Calculated properties

Task: estimate the r2SCAN result for In3GaO6 in R3.
Answer: frequency of the lowest Γ-point optical mode (negative values denote imaginary frequencies) 131.6 cm^-1, ε_∞ (isotropic average) 4.399, directionally averaged long-wavelength refractive index 2.097 and optical birefringence (extraordinary minus ordinary) -0.052

Q: What does HSE06 give for Sr2TiGeO6 in C2/m (at the lattice parameters of Sr2TiSnO6)?
A: The calculated smallest direct gap is 3.913 eV.

Q: What does optB88-vdW give for AuCu6Zn in P4/mmm (remark: doubtful: it includes the strain energy of another functional's geometry)?
A: The enthalpy of formation is 0.0 eV/atom.

Task: estimate the r2SCAN result for Ta2NbWRu2 in Cmmm (pressurized to 5 GPa).
Answer: density of states N(E) averaged over approximately E_F ± 0.2 eV 0.627 states/eV per atom

Task: estimate the MACE-MPA-0 (machine-learned potential) result for zincblende cobalt mononitride (remark: without LO-TO splitting).
Answer: top zone-centre optical mode 266 cm^-1

Task: estimate the r2SCAN result for Mg2Cd3S3Se2 in R3m (+3% equibiaxial strain in (0001)).
Answer: elastic strain energy 13.27 meV/atom and direction-averaged in-plane stress σ_ip (positive for tension) 2.699 GPa

Q: What does r2SCAN give for CaPb4S5 in Immm?
A: The conduction-band effective mass is 0.28 m_0.

Task: estimate the rVV10 result for SrO4Cl2 in Ccce.
Answer: V/N 16 Å^3/atom
Experiment gives it a volume of 16.28 Å³/atom (293 K, diffraction).

Q: What does WC give for WPt2 in Immm?
A: The density of states N(E) averaged over approximately E_F ± 0.2 eV is 0.556 states/eV per atom and the mean Fermi velocity ⟨v_F⟩ is 5.623 10⁵ m/s.

Task: estimate the PET-OMAD-S+D3(BJ) (machine-learned potential) result for RuIn3 in P42/mnm (under biaxial strain of +2% in the (110) plane, other dimensions fixed).
Answer: elastic strain energy 12.05 meV/atom and direction-averaged in-plane stress σ_ip (positive for tension) 4.321 GPa

Q: What does r2SCAN give for ZnZrNi2 in P4/mmm (remark: without LO-TO splitting)?
A: The top zone-centre optical mode is 224 cm^-1.

Q: What does r2SCAN0 give for Mg2Mn3O8 in P63mc?
A: The total magnetic moment per atom is 0.7 Bohr magnetons per atom.